Computed values

Calculations on an atomically thin sheet of CrOCl with DFT-PBE yield a magnetization M of 1.0 μB/atom.

Experimentally, CdGeAs2 (I-42d) has a band gap of 0.57 eV. Calculations on chalcopyrite CdGeAs2 [I-42d] with DFT (r2SCAN) (remark: doubtful: the gap is so narrow that the bands may be crossed or inverted) yield a calculated VBM–CBM gap of 0.1 eV.

With r2SCAN+rVV10, we obtain for the KCNS(010) surface [Pbcm] (thickness t = 16.4 Å) a calculated VBM–CBM gap of 4.6 eV.

With DFT-PBEsol, we obtain for CrCS [Pmn2_1] (remark: doubtful: the cell's symmetry or starting geometry may have kept it from a lower structure) a ΔEf of 0.2 eV/atom.

With DFT-PBE, we obtain for CoMg3ZnO5 [Imm2] an average distance from Mg to its 6 nearest neighbors of 2.124 angstrom.

With DFT-PBEsol, we obtain for the (11-20) surface of TaNbN2 [P-6m2] (8.9 Å film) a surface energy σ of 2.9 J/m2.

With DFT (LDA), we obtain for a sheet of TaMoSe4 [Cm] (1 layer) an average DOS within approximately ±0.2 eV of the Fermi level of 0.614 states/eV per atom.

With LAK, we obtain for neutral v_Hf (site 2 of 3) in Hf5CN4 [Immm] (calculated in a cell of 30 atoms) an average DOS within approximately ±0.4 eV of the Fermi level of 0.215 states/eV per atom.